{"formula": "monoclinic intermetallic Au6InGa2", "sg": "No. 15", "xc": "r²SCAN", "volume [A^3/atom]": 18.4}
{"formula": "orthorhombic intermetallic CeYPt2", "sg": "No. 38", "xc": "r²SCAN", "volume [A^3/atom]": 23.0}
{"formula": "rhombohedral cadmium rhenium fluoride (CdReF6)", "sg": "No. 148", "xc": "r²SCAN", "volume [A^3/atom]": 14.6}
{"formula": "SrCeCuSe4", "sg": "P21/m", "xc": "r2SCAN+rVV10", "volume [A^3/atom]": 24.4}
{"formula": "orthorhombic O8 P2 Ta1", "sg": "No. 62", "xc": "r²SCAN", "volume [A^3/atom]": 13.7}
{"formula": "tetragonal lanthanum zirconium arsenide (LaZrAs)", "sg": "No. 139", "xc": "r²SCAN", "volume [A^3/atom]": 24.9}
{"formula": "rhombohedral intermetallic CaAg2Zn9", "sg": "No. 166", "xc": "r²SCAN", "volume [A^3/atom]": 15.8}
{"formula": "hexagonal intermetallic SrHg3", "sg": "No. 194", "xc": "r²SCAN", "volume [A^3/atom]": 27.3}
{"formula": "monoclinic calcium copper fluoride (CaCuF5)", "sg": "No. 15", "xc": "r²SCAN", "volume [A^3/atom]": 13.8}
{"formula": "monoclinic intermetallic FeCo6Ga3", "sg": "No. 11", "xc": "r²SCAN", "volume [A^3/atom]": 11.6}
{"formula": "orthorhombic magnesium zinc iron oxide (Mg6ZnFeO8)", "sg": "No. 65", "xc": "r2SCAN+U", "volume [A^3/atom]": 9.5}
{"formula": "KAg2Br4", "sg": "C2/c", "xc": "r2SCAN+rVV10", "volume [A^3/atom]": 29.4}
{"formula": "rhombohedral intermetallic LaAu12Al6", "sg": "No. 166", "xc": "r²SCAN", "volume [A^3/atom]": 18.6}
{"formula": "TlCdFe2I8", "sg": "P1", "xc": "r2SCAN+U+rVV10", "volume [A^3/atom]": 39.8}
{"formula": "rhombohedral Br8 Ge1 Rb6", "sg": "No. 148", "xc": "r2SCAN+rVV10", "volume [A^3/atom]": 36.8}
{"formula": "Rb2PbCd2Se4", "sg": "C2/m", "xc": "r2SCAN+rVV10", "volume [A^3/atom]": 30.7}
{"formula": "tetragonal cerium boride (CeB4)", "sg": "No. 127", "lab value": "volume 10.62 Å³/atom (diffraction)", "xc": "r²SCAN", "volume [A^3/atom]": 10.5}
{"formula": "triclinic intermetallic Fe2Al13", "sg": "No. 2", "xc": "r²SCAN", "volume [A^3/atom]": 14.9}
{"formula": "monoclinic thallium cerium cobalt sulfide (TlCeCoS3)", "sg": "No. 11", "xc": "r2SCAN+rVV10", "volume [A^3/atom]": 25.3}
{"formula": "orthorhombic lanthanum manganese antimonide (La6MnSb15)", "sg": "No. 44", "xc": "r2SCAN+rVV10", "volume [A^3/atom]": 30.0}
{"formula": "orthorhombic francium lithium arsenide (FrLi2As)", "sg": "No. 59", "xc": "r2SCAN+rVV10", "volume [A^3/atom]": 27.1}
{"formula": "CoAuSn4", "sg": "P4/mmm", "xc": "r²SCAN", "volume [A^3/atom]": 22.2}
{"formula": "hexagonal intermetallic ScCoGa", "sg": "No. 194", "xc": "r²SCAN", "volume [A^3/atom]": 15.7}
{"formula": "monoclinic lithium silver ruthenium oxide (LiAg3Ru2O6)", "sg": "No. 12", "lab value": "volume 12.36 Å³/atom (298 K, diffraction)", "xc": "r²SCAN", "volume [A^3/atom]": 12.2}